Heusler YAu₂In [Fm-3m]; r2SCAN; volume 21.0 A^3/atom; vs measured: volume 20.58 Å³/atom (diffraction)
Rb₂PdF₆ [Fm-3m]; r2SCAN+D3(BJ)-ATM; volume 16.9 A^3/atom; vs measured: volume 17.48 Å³/atom (diffraction)
Ga₂Si₂O₇ [C2/m]; HSE06; volume 10.4 A^3/atom
Cd₂Hg₂ZnS₅ [Cm]; Stillinger-Weber (force field); volume 23.9 A^3/atom
Sc₃Ag₃TeSe₅ [P31m]; SCAN+rVV10; volume 22.2 A^3/atom
MgAg₅Ga₆ [C2/m]; r2SCAN; volume 17.2 A^3/atom
AuAsTe [C2/m]; r2SCAN; volume 25.6 A^3/atom
ordered Zr₀.₇₅Ti₀.₂₅Pd₃ [P-3m1]; SevenNet-l3i5 (machine-learned potential); volume 16.2 A^3/atom
CrRu [Pm-3m]; SevenNet-l3i5 (machine-learned potential); volume 13.2 A^3/atom
BiI₂Br [P1]; rVV10; volume 40.6 A^3/atom
C₃Sn₃Si₂ [Cm]; PBEsol; volume 16.6 A^3/atom
Hf3Pt2Ag3 [P-62m]; r2SCAN-L; volume 19.1 A^3/atom